Compound	Space group	lab value	Theory	Remark	ΔH_f [eV atom⁻¹]
Cu2ZrS3	C2/m	-	HSE06 hybrid DFT	-	-1.0
nickel tungstate (NiWO4)	P2/c	formation enthalpy = -1128.8 kJ/mol (monoclinic, 298 K)	AM05	not the ground state; doubtful: it includes the strain energy of another functional's geometry	-1.6
CaZrSb2	R3m	-	MACE-MPA-0 (machine-learned potential)	-	-0.8
CsRbZn2I6	Cm	-	SevenNet-l3i5 (machine-learned potential)	-	-1.1
Os2S5	C2/m	-	HSE06 hybrid DFT	-	0.1
Hf4Ge3C	Pm-3m	-	PET-OMAD-S (machine-learned potential)	-	-0.5
Sc2AsO	R-3m	-	LAK	-	-2.0
Mg2PdGa3	Pmm2	-	HSE06 hybrid DFT	-	-0.4
AgBiSF2	Cmcm	-	r2SCAN meta-GGA	-	-1.5
Zr2Ti2GeSi	P4mm	-	HSE06 hybrid DFT	-	-0.8
A15 Mo3Ga	-	formation enthalpy = -66.4 kJ/mol (powder, high-temperature direct synthesis calorimetry)	r2SCAN meta-GGA	-	-0.2
KNa4CuO2Se	P4/mmm	-	GGA-PBEsol	-	-1.1
Heusler MgPd2In	-	-	PET-OMat-S (machine-learned potential)	-	-0.7
Ge3C	R3m	-	OFR2	doubtful: it includes the strain energy of another functional's geometry	0.5
Zr2AuCu	P4/mmm	-	r2SCAN meta-GGA	-	-0.3
AuInAt4	I-4	-	PET-MAD-S 1.6 (machine-learned potential)	-	-0.4
CsIF2	P6_3/mmc	-	vdW-DF3-opt1	-	-2.1
YSc2S3	P-3m1	-	HSE06 hybrid DFT	-	-2.1
LuFCl2	C2/c	-	r2SCAN meta-GGA	-	-3.1
YIrZn	Cmcm	-	PET-OMAD-S (machine-learned potential)	-	-0.7
Eu4AgAs	Cmmm	-	HSE06+D3(BJ)	-	-0.6
Zn2GeSiN4	I-4	-	GAM	-	-0.2
MgSbO3	R-3	-	GGA-PBEsol	-	-1.9
Ba2TaO4	I4/mmm	-	GGA-PBEsol	-	-2.9